{"compound": "ZnTe", "system": "-0.8% uniaxial strain along [001]", "method": "PBE0", "calculated bandgap [eV]": 2.48, "measured": "unstrained ZnTe (sphalerite, F-43m): band gap 2.25 eV (at Γ)"}
{"compound": "Ni", "method": "GGA-PBE", "volume [Å3/atom]": 10.9, "measured": "volume 10.94 Å³/atom (diffraction)"}